Simulation summary

Compound  Space group  System  Theory  Remark  Result  experiment
bismuth scandate  No. 161  -  DFT (PBEsol)  -  average volume per atom 14 Å³/atom  BiScO3 (C2): volume = 13.73 Å³/atom (diffraction)
Ta7Co6  No. 166  ε_biax = -0.5% in the (0001) plane  DFT (PBEsol)  -  average volume per atom 14 Å³/atom  -
C5H7F2N5  Pnma  -  sX-LDA  doubtful  average electron effective mass 4.89 m_e  -
Mo2S2SeTe  -  nanosheet, biaxial in-plane strain ε = +1.6%  Stillinger-Weber (force field)  -  E_strained − E_unstrained 5.660 meV per atom; average in-plane stress σ2D (+ tensile, − compressive) 1.755 N/m  -